Computed values

With DFT-r2SCAN, we obtain for BC8 C a density of 3.567 g/cm³, a mean distance to the nearest neighbour of 1.450 Å, a lattice constant a of 4.473 Å and a shortest distance from C to another atom of 1.450 Å. As measured, C (fcc) has a density of 3.515 g/cm³.
Calculations on UReB₃ (P6₃/mmc, #194) (+0.8% [11-20] uniaxial strain) with DFT-r2SCAN yield a lattice constant a of 5.066 Å, a lattice constant c of 5.089 Å, a density of 13.35 g/cm³, a mean distance to the nearest neighbour of 2.012 Å, a shortest distance from B to its first shell of neighbours of 1.726 Å and a longest distance from B to its first shell of neighbours of 1.731 Å. Measurements on unstrained UReB3 (P63/mmc) find a = 5.083, c = 5.095 Å (diffraction).
With DFT-r2SCAN, we obtain for Sc₂VAsO₈ (I-4, #82) a density of 4.563 g/cm³, a mean distance to the nearest neighbour of 1.799 Å, a lattice constant a of 4.844 Å, a lattice constant c of 10.67 Å and a mean distance from the Sc site to its 8 nearest neighbours of 2.233 Å.
With DFT-PBEsol, we obtain for Rb₃RhH₆ (Fm-3m, #225) (pressure: 3 GPa) a computed smallest direct gap of 3.251 eV.
Calculations on Li₂Au₂SeS (C2/m, #12) with PBE0 yield a computed band gap of 2.56 eV.
Calculations on C₄H₁₂Br₄FeP (F-43m, #216) ((001)-plane biaxial strain: +1%) with rVV10 yield a lowest optical phonon at the zone centre (negative if imaginary) of 39.28 cm⁻¹.
Calculations on In₃Al₂N₄Sb (R3m, #160) (pressure: 3 GPa) with rSCAN yield a density of states within about 0.2 eV of the Fermi level of 0.122 states/eV per atom.
Calculations on Cd₄MnPd₅ (P4/mmm, #123) (AFM, alternating (100) planes) with DFT-HSE06 (remark: doubtful) yield an energy relative to the ferromagnetic start of -41.15 meV per Mn atom.
Calculations on tetragonal perovskite SrSnO₃ (-2.4% [110] uniaxial strain) with DFT-r2SCAN yield a volume of 13.2 Å³ per atom. Measurements on unstrained SrSnO3 (Pnma) find a volume of 13.07 Å³/atom (diffraction).
With PET-OMat-S (machine-learned potential), we obtain for Mo4GaC2P (P-6m2) an elastic constant C44 of 118.7 GPa, a Poisson's ratio (Hill average) of 0.293, a longitudinal speed of sound in a polycrystal of 6.184 km/s, a transverse speed of sound in a polycrystal of 3.347 km/s and an elastic Debye temperature of 471.7 K.
With rSCAN, we obtain for Zn2PSb3 (Cmc21) a computed band gap of 0.00 eV.
Calculations on YGaN₂ (R-3m, #166) with r2SCAN-L yield an electron effective mass of 0.45 electron masses.
With HSE06+D3(BJ), we obtain for C₁₁H₇N (P2₁, #4) a computed band gap of 3.37 eV.
With DFT-r2SCAN, we obtain for PbIrF6 (R-3) a density of states within about 0.2 eV of the Fermi level of 0.843 states/eV per atom, a spin polarisation near the Fermi level of -99.69 % and a largest spin moment on one atom of 0.693 μB.
Calculations on Ca2AgBiS4 (P2/m) with AM05 yield a computed smallest direct gap of 1.038 eV.
Calculations on B₆NP₅ (Pmm2, #25) ((001)-plane biaxial strain: -3%) with DFT-r2SCAN yield a volume of 10.2 Å³ per atom.
With DFT-r2SCAN, we obtain for YIrIn (C2/m) a density of 9.871 g/cm³, a mean distance to the nearest neighbour of 2.710 Å, a lattice constant a of 11.17 Å, a lattice constant b of 4.624 Å, a lattice constant c of 5.241 Å and a β of the conventional cell of 100.3 °.
Calculations on Sc₂TaNbO₈ (P2, #3) with optB88-vdW (remark: doubtful: it includes the strain energy of another functional's geometry) yield a formation energy of -3.42 eV per atom.
Calculations on Mg₃SnSe₂Te₂ (R3m, #160) with DFT-PBEsol yield a volume of 24.5 Å³ per atom.
With DFT-PBEsol, we obtain for KScSSe (R3m, #160) a bulk modulus of 48 GPa.
With PET-OMat-S (machine-learned potential), we obtain for Sc₆MnZnN₂ (R32, #155) a volume of 16.8 Å³ per atom.
With DFT-HSE06, we obtain for Na₃CrO₈ (I-42m, #121) a magnetic moment of 0.08 μB per atom.
With DFT-PBEsol, we obtain for TaNb₁₁ (Immm, #71) ((010)-plane biaxial strain: +0.5%) a computed band gap of 0.00 eV.
Calculations on PtPd2Zn6 (C2/m) (-1.5% biaxial strain in the (001) plane) with DFT-HSE06 yield a density of states within about 0.2 eV of the Fermi level of 0.218 states/eV per atom, an energy relative to the unstrained cell of 2.433 meV/atom and a mean in-plane stress, positive in tension of -1.217 GPa.